Simulation summary

## cubic potassium monosilicide (KSi) in #218
r2SCAN meta-GGA results
V/N: 31.4 Å3/atom
observed: volume 31.40 Å³/atom (293 K, diffraction)

## monoclinic ScRh3B in #6
r2SCAN meta-GGA results
V/N: 14.3 Å3/atom
observed: ScRh3B (Pm-3m): volume 13.56 Å³/atom (diffraction)

## Np3Ir2Ga9 in C2/m
r2SCAN meta-GGA results
V/N: 18.9 Å3/atom

## Sr3Ca2Al6 in P-6m2
r2SCAN meta-GGA results
V/N: 27.4 Å3/atom